{"formula": "orthorhombic MoAu2", "sg": "Immm, no. 71", "xc": "DFT (PBEsol)", "transverse elastic wave velocity in the polycrystal [km s⁻¹]": 1.804, "Debye temperature derived from elastic moduli [K]": 239.8}
{"formula": "Ge2As2Te5", "sg": "P-3m1", "case": "+1.5% uniaxial strain along [0001]", "xc": "r²SCAN+rVV10", "cell length a [Å]": 4.105, "unit-cell edge length c [Å]": 17.13, "density ρ [g/cm^3]": 6.198, "mean nearest-neighbor separation [Å]": 2.888, "shortest center-to-vertex distance in the As coordination polyhedron [Å]": 2.829, "longest As bond length in the first coordination shell [Å]": 3.021, "experiment": "unstrained Ge2As2Te5 (trigonal, P-3m1): a = 4.084, c = 17.01 Å, density 6.3 g/cm³ (X-ray density)"}
{"formula": "trigonal InGaWO6", "sg": "P-31c, no. 163", "case": "-1% [0001] uniaxial strain", "xc": "r2SCAN meta-GGA", "calculated smallest direct gap [eV]": 3.171}
{"formula": "ZnPo", "sg": "P63mc", "case": "+3% biaxial strain in the (0001) plane, other dimensions held", "xc": "DFT-LDA", "E(ε) − E(0) [meV/atom]": 17.71, "mean in-plane stress σ_∥ (positive = tensile) [GPa]": 2.897}
{"formula": "orthorhombic Eu3Rh8B6", "sg": "Fmmm, no. 69", "xc": "PBE+U", "highest spin magnetic moment among all atomic sites [μ_B]": 6.710}
{"formula": "tetragonal LiSr2RuO6", "sg": "I4/m, no. 87", "xc": "DFT (PBEsol)", "remark": "doubtful", "formation energy from the elements [eV atom⁻¹]": -1.98}
{"formula": "alpha-PbO2-type SnO2", "sg": "Pbcn, no. 60", "case": "+2.4% uniaxial deformation along [001], cell otherwise fixed", "xc": "DFT-LDA", "calculated bandgap energy [eV]": 0.97, "experiment": "SnO2 (Pbcn): band gap 3.74 eV (film, optical transmission)"}
{"formula": "Ba4PTe2Br", "sg": "I4/mmm", "xc": "DFT (PBEsol)", "VRH shear modulus G [GPa]": 16.77, "isotropic Young's modulus in the Voigt–Reuss–Hill (VRH) scheme [GPa]": 42.59, "C11 [GPa]": 77.97, "C12 [GPa]": 9.91, "C13 [GPa]": 12.19}
{"formula": "tetragonal Al2SbP", "sg": "I-42d, no. 122", "case": "at a pressure of 0.5 GPa", "xc": "HSE06 hybrid DFT", "calculated smallest direct gap [eV]": 1.353, "median of the optical transition energies [eV]": 5.013}
{"formula": "orthorhombic Sc4Y3Te", "sg": "Cmmm, no. 65", "xc": "PET-OMat-S (machine-learned potential)", "average volume per atom [Å3/atom]": 29.7}
{"formula": "UNi5", "sg": "F-43m", "case": "+4.5% biaxial strain in the (111) plane", "xc": "DFT (PBEsol)", "remark": "without LO-TO splitting", "ω_max(Γ) [1/cm]": 393}
{"formula": "WPd2NiGe2", "sg": "P-4m2", "case": "at 6 GPa", "xc": "DFT-LDA", "electronic DOS in a window of about ±0.2 eV centered on the Fermi energy [states/eV per atom]": 0.982}
{"formula": "orthorhombic ZrCuSn", "sg": "Pnma, no. 62", "xc": "PET-OMAD-S (machine-learned potential)", "average volume per atom [Å3/atom]": 18.2}
{"formula": "hexagonal PtNi3Si2", "sg": "P-6m2, no. 187", "case": "at a pressure of 4.5 GPa", "xc": "HSE06 hybrid DFT", "electronic DOS in a window of about ±0.2 eV centered on the Fermi energy [states/eV per atom]": 0.330}
{"formula": "tetragonal CaPb4Se5", "sg": "I4/m, no. 87", "xc": "DFT-LDA", "remark": "doubtful: it includes the strain energy of another functional's geometry", "formation energy from the elements [eV atom⁻¹]": -0.81}
{"formula": "tetragonal Bi2MoO6", "sg": "I-42m, no. 121", "xc": "DFT (PBEsol)", "calculated bandgap energy [eV]": 2.78, "experiment": "Bi2MoO6 (Pca21): band gap 2.7 eV (approximate value)"}
{"formula": "rhombohedral CdSnSi2O6", "sg": "R-3, no. 148", "xc": "r²SCAN+rVV10", "average volume per atom [Å3/atom]": 12.2}
{"formula": "rhombohedral Ni3AgCu2Al2", "sg": "R3m, no. 160", "xc": "r2SCAN meta-GGA", "calculated bandgap energy [eV]": 0.00}
{"formula": "monoclinic AgNCO", "sg": "Pm, no. 6", "xc": "sX-LDA", "remark": "doubtful: it includes the strain energy of another functional's geometry", "ΔE relative to the Cmcm configuration [meV/atom]": 44.01}
{"formula": "monoclinic BaSr3Au4Si4", "sg": "C2/m, no. 12", "xc": "SevenNet-l3i5 (machine-learned potential)", "lowest optical phonon frequency at Γ (imaginary shown as negative) [1/cm]": 43.28}
{"formula": "rhombohedral VP2S6", "sg": "R3, no. 146", "xc": "DFT-LDA", "remark": "doubtful: it includes the strain energy of another functional's geometry", "formation energy from the elements [eV atom⁻¹]": -0.47}
{"formula": "monoclinic As3Se2S2", "sg": "C2/m, no. 12", "xc": "r2SCAN meta-GGA", "formation energy from the elements [eV atom⁻¹]": 0.06}
{"formula": "orthorhombic Ti5Co6Cu", "sg": "Immm, no. 71", "case": "+3% [001] uniaxial strain", "xc": "MACE-MPA-0 (machine-learned potential)", "E(ε) − E(0) [meV/atom]": 5.067, "uniaxial stress (+ tensile, − compressive) [GPa]": 4.395}
{"formula": "W5Mn3", "sg": "I4/mmm", "case": "on the lattice of Fe5Mn3", "xc": "r2SCAN meta-GGA", "calculated bandgap energy [eV]": 0.00}